MoP in P-6m2, +1.2% shear strain between [11-20] and [0001] | DFT (PBEsol) | min. optical phonon freq. at Γ (imag. as negative) 400.6 cm-1
Cs2 F6 Li1 Mo1 in Fm-3m, #225 | DFT (LDA) | largest single-site spin moment (m_max) 2.379 μ_B
LaLuCu2O2Te2 in P4mm | DFT (r2SCAN) (remark: without LO-TO splitting) | maximum zone-center phonon frequency (no LO-TO splitting) 454 cm-1
Bi1 Nb1 O4 in C2/c, #15, +1% isotropic strain within the (001) plane | hybrid DFT (HSE06) (remark: without LO-TO splitting) | maximum zone-center phonon frequency (no LO-TO splitting) 788 cm-1; vs experimental value: unstrained Bi1 Nb1 O4 (Pnna): highest zone-centre phonon = 894 cm⁻¹ (powder, Raman scattering at room temperature)
Ba1 Mg1 Pd2 in R-3m, #166 | MACE-MPA-0 (machine-learned potential) | formation energy -0.6 eV per atom
Ge1 Sn1 in F-43m, #216, 1 GPa | DFT (r2SCAN) | lattice parameter a 6.092 angstrom | calculated density 5.622 g/cc | mean nearest-neighbor separation 2.638 angstrom | smallest first-neighbour distance of tin 2.638 angstrom | largest Sn–ligand distance in the first coordination shell 2.638 angstrom | volumetric change -1.723 %
I2 Se2 Sn3 in C2/m, #12 | rVV10 | computed minimum direct band gap 0.613 eV
Fr2 K6 Se1 Te3 in Fmm2, #42, using the Fr2Rb6Te3Se cell parameters | DFT (r2SCAN) | min. optical phonon freq. at Γ (imag. as negative) 14.75 cm-1 | average electronic part of the relative permittivity 3.269 | directionally averaged long-wavelength refractive index 1.808
Ni2 Sb1 Sn1 in P-6m2, #187 | HISS+SOC | density of states within about 0.4 eV of the Fermi energy 0.287 states/eV per atom
In4 S1 Se1 in C2/m, #12 | hybrid DFT (HSE06) (remark: doubtful: it includes the strain energy of another functional's geometry) | formation energy -0.3 eV per atom
Al3 Cu1 Ga2 Y3 in P-62m, #189 | DFT (PBEsol) | bulk elastic modulus 87 GPa
Sn2Ge3C in Imm2 | AM05 | formation energy 0.4 eV per atom
P1 Sc2 Sn1 in Cmcm, #63, using the Sc2GaP cell parameters | DFT (PBEsol) | min. optical phonon freq. at Γ (imag. as negative) 70.01 cm-1
Ag2 S1 Se3 Si1 Zn1 in Cm, #8, ε_biax = -2.4% in the (100) plane, all other strains zero | hybrid DFT (HSE06) (remark: without LO-TO splitting) | maximum zone-center phonon frequency (no LO-TO splitting) 500 cm-1
K1 Rb1 Te5 in Cm, #8 | DFT (PBEsol) (remark: without LO-TO splitting) | maximum zone-center phonon frequency (no LO-TO splitting) 145 cm-1
rock-salt CrC, -0.8% isotropic strain within the (110) plane | DFT (r2SCAN) | net spin moment 0.9 μB per atom